Simulation summary

orthorhombic Tc9Ni in Amm2, No. 38
functional: anisotropic Eliashberg theory in PBEsol
superconducting critical temperature T_c (anisotropic Migdal–Eliashberg): 10.2 K

CaY6O6N2 in Fm-3m
functional: DFT-r2SCAN
heat of formation: -3.01 eV/atom

monoclinic Ca2V2O7 in C2/m, No. 12
functional: DFT-r2SCAN
heat of formation: -3.02 eV/atom
measured: Ca2V2O7 (P-1): formation enthalpy -3083 kJ/mol, or -2.905 eV/atom (298 K, Kubaschewski's thermochemical tables)

rhombohedral Zr3N2 in R-3c, No. 167, (11-20) surface plane
functional: DFT-r2SCAN
E_surf: 2.36 J/m²

orthorhombic TlCuSe4 in P212121, No. 19, temperature: 300
functional: r²SCAN+rVV10
largest principal value of the r2SCAN BTE lattice thermal conductivity tensor at 300 K: 0.61 W/m-K
lattice contribution to the thermal conductivity at 300 K (directional average, single isotope per element, r2SCAN + BTE): 0.40 W/m-K
fractional four-phonon contribution to the inverse lifetime of heat-carrying phonons at 300 K from Boltzmann transport theory at the r2SCAN level: 17.0 %
phonon mean-free-path at a normalised accumulated thermal conductivity of 0.5 at 300 K (Peierls–Boltzmann equation, r²SCAN): 7.5 nm
κ_L along a at 300 K (BTE, r2SCAN): 0.61 W/m-K
BTE-calculated b-direction phonon thermal conductivity κ_ph at 300 K in r2SCAN: 0.29 W/m-K

Rb2ZrAs2 in P42/mcm
functional: HSE06 with spin-orbit coupling
ΔE_g (smallest vertical gap minus band gap, HSE06 with SOC): 0.00 eV
E_g(HSE06) − E_g(HSE06+SOC): 0.00 eV

tetragonal LiCoSiO4 in P4122, No. 91, temperature: 300
functional: Boltzmann equation in PET-MAD, on a structure that the potential relaxed and DFT didn't
MLIP-BTE fraction of phonon thermal conductivity arising from intermode tunneling at 300 K: 1.49 %
fraction of the scattering of heat-carrying phonons arising from four-phonon (4ph) processes at 300 K in a Boltzmann transport calculation with a machine learning interatomic potential (MLIP): 1.4 %
phonon MFP at 50% of cumulative κ_L at 300 K from the Boltzmann transport equation with an MLIP: 115.4 nm
κ_L along a at 300 K (MLIP, BTE): 35.87 W/m-K
lattice thermal conductivity along the b axis at 300 K from the Boltzmann transport equation with a machine-learning potential: 35.87 W/m-K
MLIP-based BTE lattice thermal conductivity along c at 300 K: 35.44 W/m-K

rhombohedral Cs3WMoN5 in R3c, No. 161, (11-20) surface plane
functional: DFT-r2SCAN
E_surf: 0.82 J/m²

tetragonal CuAuWTe4 in P-42c, No. 112
functional: DFT-HSE06
theoretical band-gap energy: 0.77 eV

tetragonal La3AuIn2Se8 in I-42d, No. 122
functional: DFT-r2SCAN
mean atomic volume: 28.2 A^3/atom

orthorhombic KNaLiP7 in P212121, No. 19, temperature: 300
functional: DFT-r2SCAN
largest principal value of the r2SCAN BTE lattice thermal conductivity tensor at 300 K: 0.49 W/m-K
lattice contribution to the thermal conductivity at 300 K (directional average, single isotope per element, r2SCAN + BTE): 0.46 W/m-K
fractional four-phonon contribution to the inverse lifetime of heat-carrying phonons at 300 K from Boltzmann transport theory at the r2SCAN level: 15.0 %
phonon mean-free-path at a normalised accumulated thermal conductivity of 0.5 at 300 K (Peierls–Boltzmann equation, r²SCAN): 11.7 nm
κ_L along a at 300 K (BTE, r2SCAN): 0.45 W/m-K
BTE-calculated b-direction phonon thermal conductivity κ_ph at 300 K in r2SCAN: 0.43 W/m-K

orthorhombic YTiO3 in Pnma, No. 62
functional: r²SCAN+U
incompressibility: 144 GPa
measured: YTiO3 (orthorhombic perovskite (GdFeO3 type), Pnma): bulk modulus 163 GPa (295 K, synchrotron powder XRD in diamond-anvil cell)